- La₄PdGe₂ [#122]: r²SCAN volume 29.0 Å³ per atom
- NaCd2AlF8 [Cmmm]: r²SCAN energy separation between the two highest valence bands 0.12 eV
- Bi₂SnTe₄ [#166]: r2SCAN+rVV10 shifted to the HSE06 gap calculated energy difference ΔE (absorption onset minus band gap) 0.18 eV, direct absorption onset at α = 10 μm⁻¹ 1.17 eV, optical absorption coefficient for vertical transitions at a wavelength of 589 nm 100 per μm, limiting efficiency of a 0.5-micrometre-thick solar cell based on the direct absorption spectrum 24.2 %
- K₃CoH₆ [#62]: r²SCAN CBM effective mass 1.10 m_0
- ZrNbZn17 [R3m]: r²SCAN DOS at the Fermi level 0.28 per eV per atom
- C₁₈H₈N₄O₂ [#12]: r2SCAN + spin-orbit coupling SOC-corrected r2SCAN band gap 1.69 eV
- Nb₅MnRu₁₀B₄ [#83]: r²SCAN EFG tensor eigenvalue Vzz for Mn -0.63 ×10²¹ V/m², ηQ(Mn) 0.00, Mn quadrupolar coupling magnitude 5.06 MHz, highest Mn NQR frequency 1.52 MHz, EFG tensor eigenvalue Vzz for B 0.19 ×10²¹ V/m², ηQ(B) 0.77
- C₁₀H₇N₃O₅Zn [#9]: r2SCAN+rVV10 electron DOS mass mde 8.9 m_0, 300 K effective density of conduction-band states NC 6.7e+20 cm⁻³, CB1–CB2 separation 0.13 eV, effective mass of holes 15 m_0, density of states effective mass of holes 12 m_0, effective DOS Nv (T = 300 K) 1.1e+21 cm⁻³
- La₅Sn₂Bi [#140]: r²SCAN volume 34.2 Å³ per atom
- K4Au8Ga [C2/m]: r²SCAN average Bader volume per K atom 20.9 Å^3, average Bader volume per Au atom 28.3 Å^3, average Bader volume per Ga atom 17.1 Å^3
- RbHg₂PaBr₆ [#14]: r2SCAN+rVV10 volume 37.7 Å³ per atom
- CaCu₆Sb₄ [#174]: r²SCAN EFG tensor eigenvalue Vzz for Ca -0.30 ×10²¹ V/m², ηQ(Ca) 0.00, Ca quadrupolar coupling magnitude 0.296 MHz, highest Ca NQR frequency 0.063 MHz
- AmI₂ [#14]: r2SCAN+rVV10 shifted to the HSE06 gap refractive index in the long-wavelength limit 2.22, electronic dielectric constant 4.91, refractive index at a wavelength of 589 nm 2.40, optical birefringence (λ → ∞) 0.047, Δn(589 nm) 0.072, direct absorption onset at α = 1 μm⁻¹ 2.51 eV
- Co₂₅Al₄ [#217]: r²SCAN cobalt 3d occupation number per atom 7.8, mean energy of the filled cobalt 3d states measured from the Fermi level -2.90 eV, aluminum 3p occupation number per atom 2.7, mean energy of the filled aluminum 3p states measured from the Fermi level -4.41 eV
- Sc5Pd6Zn [Immm]: r²SCAN avg. Bader charge (Sc) 1.61 e, avg. Bader charge (Pd) -1.37 e, avg. Bader charge (Zn) 0.17 e
- CaRuGa₅ [#123]: r²SCAN ruthenium 4d occupation number per atom 7.6, mean energy of the filled ruthenium 4d states measured from the Fermi level -2.30 eV, gallium 4s occupation number per atom 1.2, mean energy of the filled gallium 4s states measured from the Fermi level -6.15 eV, gallium 4p occupation number per atom 2.0, mean energy of the filled gallium 4p states measured from the Fermi level -3.15 eV
- ordered Li₂Se₀.₅S₀.₅ [#123]: r²SCAN volume 16.6 Å³ per atom
- Rb₂NaTlF₆ [#12]: r²SCAN fluorine 2p occupation number per atom 5.7, DOS-weighted average of E − E_VBM over occupied F 2p states -1.02 eV
- LaMg₂ [#191]: r²SCAN volume 28.4 Å³ per atom; vs observed: LaMg2 (Fd-3m): volume = 28.27 Å³/atom (diffraction)
- Zn₂PdO₄ [#91]: r²SCAN distance to the convex hull 0.0 meV/atom, atomisation energy per atom 3.81 eV per atom, ρ_calc 6.53 g/cm^3
- BaAlSbSe₄ [#11]: r2SCAN+rVV10 NN Al–Se separation 2.31 Å, NN Sb–Se separation 2.63 Å, NN Ba–Se separation 3.19 Å
- YIn₂GaS₆ [#15]: r2SCAN+rVV10 CBM effective mass 0.79 m_0
- LaPdAu₁₁ [#12]: r²SCAN average Bader volume per La atom 21.2 Å^3, average Bader volume per Pd atom 15.6 Å^3, average Bader volume per Au atom 19.2 Å^3
- Sr₂Pt₅Ge₃ [#72]: r²SCAN NN Pt–Ge separation 2.46 Å, NN Sr–Pt separation 3.18 Å